With r²SCAN, we obtain for TaAlB (Cmcm) a volume per atom of 12.4 Å³/atom.

With HSE, we obtain for SrHf(BO3)2 (R-3, No. 148) a volume per atom of 12.2 Å³/atom.

With r²SCAN, we obtain for ScNiCu (Cmcm, No. 63) a volume per atom of 14.5 Å³/atom.

Calculations on BiCuOSe (bismuth copper selenium oxide) (P4/nmm, No. 129) with r²SCAN yield a volume per atom of 17.3 Å³/atom.

Calculations on Zr7MoN8 (Fm-3m, No. 225) with r2SCAN+rVV10 yield a volume per atom of 11.7 Å³/atom.

Calculations on MnCoSi2 (P21, No. 4) with r²SCAN yield a volume per atom of 11.1 Å³/atom.

With r²SCAN, we obtain for MgNi3Rh3P4 (P-6m2) a volume per atom of 12.8 Å³/atom.

Experiment gives ZrPdSn (F-43m) a volume of 21.05 Å³/atom (diffraction). With r²SCAN, we obtain for half-Heusler ZrPdSn a volume per atom of 21.4 Å³/atom.

With r2SCAN+U, we obtain for In11VW12O48 (Cmmm, No. 65) a volume per atom of 12.0 Å³/atom.

With r²SCAN, we obtain for Li3Ni4Si2 (P-3m1, No. 164) a volume per atom of 10.7 Å³/atom.

Calculations on RbSr23Zr4O32 (Cmmm, No. 65) with r2SCAN0 yield a volume per atom of 17.3 Å³/atom.

Calculations on Cd24ZnBe7Se32 (P-43m, No. 215) with r2SCAN+rVV10 yield a volume per atom of 25.3 Å³/atom.

Calculations on Rb4SrI6 (R-3c, No. 167) with r²SCAN yield a volume per atom of 48.3 Å³/atom.

Calculations on TlAuO2 (R-3m, No. 166) with r²SCAN yield a volume per atom of 16.3 Å³/atom.

With r²SCAN, we obtain for Ca8O7(O2) (Immm, No. 71) (non-spin-polarized) a volume per atom of 13.7 Å³/atom.

Calculations on CrTa3S6 (P6322, No. 182) with r²SCAN yield a volume per atom of 17.6 Å³/atom.